crystal & symmetry & theory & remark & calculated energy band gap [eV] & lab value \\
\hline
Ga2BAs3O12 & P63/m, no. 176 & r2SCANh & - & 5.08 & - \\
kesterite Ag2ZnGeS4 & - & HSE06+D3 & - & 2.28 & Ag2ZnGeS4 (phase not stated): band gap 2.5 eV (powder) \\
CdGeN2 & Pna21 & DD-RSH-CAM with spin-orbit coupling & - & 2.53 & - \\
orthorhombic perovskite ZnGeO3 & - & HSE & - & 4.06 & - \\
YAgTe2 & P-421m, no. 113 & HSEsol & - & 1.45 & - \\
defect chalcopyrite CdIn2Te4 & - & DD-RSH-CAM with spin-orbit coupling & - & 1.63 & band gap 1.2 eV (295 K, photocurrent spectroscopy) \\
RbScO2 & R-3m & an optimally tuned hybrid with spin-orbit coupling & - & 5.76 & - \\
Nb3SBr6Cl & P3m1, no. 156 & HSE & - & 1.61 & - \\
Cu3AsS4 & Pmn21, no. 31 & HSE & - & 0.94 & band gap 1.24 eV \\
AsSeS & C2/m, no. 12 & vdW-DF-cx & - & 0.00 & - \\
ZnIn2TeS3 & P2/m, no. 10 & HSE & - & 1.65 & - \\
SnC2O4 & C2/c, no. 15 & an optimally tuned hybrid with spin-orbit coupling & - & 5.50 & - \\
AgZn2InS4 & I-4, no. 82 & HSE & - & 2.10 & Ag0.5In0.5ZnS2 (alloy): optical gap 1.95 eV (solid solution of ZnS and AgInS2) \\
BaZn(CO3)F2 & P63/m, no. 176 & HSE & - & 7.15 & - \\
LaGe & Cmcm & HSE & - & 0.00 & LaGe (Pnma): band gap 0 eV (metallic, no gap) \\
zinc-blende MgTe & - & DD-r2SCANH with spin-orbit coupling & - & 3.85 & band gap 3.5 eV (quoted in the Experimental column of Table 1) \\
SrSi2O5 & Cmce, no. 64 & G0W0 with spin-orbit coupling & - & 7.66 & - \\
MgTi3Ni4 & R-3m, no. 166 & OFR2 & - & 0.00 & - \\
RaPb3O4 & P-62c, no. 190 & HSE & - & 2.94 & - \\
Ga2Ge2S5 & Pna21, no. 33 & HSE & - & 2.75 & - \\
Ca2HgZnS4 & I-4, no. 82 & HSE & - & 3.13 & - \\
Cu2GeSe3 & Cc & HSE & - & 0.46 & band gap 0.81 eV (300 K, optical absorption edge) \\
BaYCuSe3 & Cmcm, no. 63 & HSE & - & 1.84 & - \\
Dy2TeSe2 & Immm, no. 71 & HSE & 4f levels left out & 2.04 & - \\